B2 KCl (space group Pm-3m) / PET-OMat-S (machine-learned potential) / average volume per atom: 28 Å³ per atom; vs measured: KCl (Fm-3m): volume = 31.15 Å³/atom (diffraction)
B2 ZnY / DFT (LDA) / density of states within about 0.4 eV of the Fermi energy: 0.932 states/eV per atom
rhombohedral GaCrO3 (space group R3c), neutral O monovacancy (V_{O}), 40-atom simulation cell / DFT (LDA) / total spin magnetic moment of the cell: 24 μB / highest spin magnetic moment among all atomic sites: 3.145 μB
Pb2SSe (space group R-3m) / DFT (LDA) / calculated energy gap: 0.4 eV; vs measured: PbS0.5Se0.5 (alloy, Fm-3m): band gap = 0.33 eV (300 K)
triclinic Ga2In3AlAs6 (space group P1) / DFT (r2SCAN) / crystal density: 5.215 g/cm³ / mean nearest-neighbour distance: 2.499 Å / lattice parameter a: 7.208 Å / b: 7.210 Å / c-axis lattice parameter: 7.211 Å / average bond length from In to its 4 closest atoms: 2.629 Å
LiCl, (10-10) slab, approx. thickness 14 Å, I instead of the outermost Cl / revPBE+D3(BJ) / VBM depth below vacuum: 5.4 eV
cubic SnPdTh (space group F-43m), (110) facet, 9.5 Å thick film / DFT (r2SCAN) / surface energy σ: 1.4 J m-2
Pb2Sn4Se3Te3 (space group P2/m), neutral Te-on-Pb antisite (next to 2 Se and 4 Te), 24-atom cell / DFT-PBEsol / avg. 1NN radial relaxation around the defect (+ outward, − inward): 0.008 Å / largest atomic shift in the host crystal: 0.255 Å
hexagonal ordered Zr0.5Ti0.5N (space group P-6m2), neutral Ti monovacancy (V_{Ti}), 36-atom simulation cell / DFT-PBEsol / density of states within about 0.4 eV of the Fermi energy: 0.309 states/eV per atom
Mg2SnGeN4 (space group Pc) / r²SCANh / calculated energy gap: 3.0 eV
NbWSe4 (space group C2/m), sheet, 1 layer / r²SCAN+D3(BJ) / formation energy per atom: -0.7 eV per atom
NbSnPtS6, sheet / optB88-vdW / formation energy per atom: -0.6 eV per atom
WMoTe4 (space group P21/m), Cl substituting for Te (site 3 of 4), 1 in 16 / PBE+D3(BJ) / lattice parameter a: 6.262 Å / b: 3.451 Å / c-axis lattice parameter: 13.69 Å / average of the 3 shortest interatomic distances from the doping site: 2.472 Å / change in average atomic volume: 0.149 %
monoclinic ordered Hf0.5Zr0.5O2 (space group Pc) / HSEsol / calculated width of the largest electronic gap close to EF: 5.569 eV / calculated electronic gap between occupied and empty levels: 5.569 eV
cubic ordered Cs0.5Rb0.5 (space group Pm-3m) / MS2 / density of states within about 0.2 eV of the Fermi energy: 1.067 states/eV per atom / mean magnitude of the group velocity on the Fermi surface: 5.543 10⁵ m/s
orthorhombic ordered In0.5Ga0.5N (space group Pmn21) / GFN1-xTB (tight binding) / VRH shear modulus G: 38.08 GPa / Hill-averaged Young's modulus: 99.64 GPa
rhombohedral WTeO6 (space group R-3), Ta at the Te position (Ta_{Te}), 1 in every 4, with +1% equibiaxial strain parallel to (0001) in the ordered crystal's frame / DFT-PBEsol (remark: doubtful: the moment doesn't fit the electron count, so bands are partly filled on this k-mesh) / total spin magnetic moment of the cell: 0.842 μB / highest spin magnetic moment among all atomic sites: 0.032 μB
tetragonal ordered Ge0.5Si0.5O2 (space group P-421m), (100) facet, 6.5 Å thick film / DFT-PBE / surface energy σ: 0.8 J m-2
monoclinic BPS2O2 (space group C2) / DFT (LDA) / transverse sound velocity vt of the polycrystalline aggregate: 4.226 km s⁻¹ / Debye temperature (elastic): 570.3 K
WP2 (space group Cmc21), neutral P vacancy (5-fold site), 36-atom cell / DFT-PBEsol / largest atomic shift in the host crystal: 0.140 Å
monoclinic Mo2WS6 (space group Cm), freestanding sheet, number of layers: 1 / PW91 / VBM depth below vacuum: 5.9 eV
HfTi2N3 (space group C2/c), (010) surface, 4.6 Å film / DFT-PBEsol / surface energy σ: 3.1 J m-2
rhombohedral ordered YSc0.5Al0.5N2 (space group R3m), neutral Sc monovacancy (V_{Sc}), 32-atom simulation cell / DFT-PBE (remark: doubtful: the moment doesn't fit the electron count, so bands are partly filled on this k-mesh) / total spin magnetic moment of the cell: 2.199 μB / highest spin magnetic moment among all atomic sites: 0.270 μB
rhombohedral Ga2Li3 (space group R-3m), (0001) facet, 4.6 Å thick film / DFT (LDA) (remark: doubtful: it includes the strain energy of another functional's geometry) / surface energy σ: 0.9 J m-2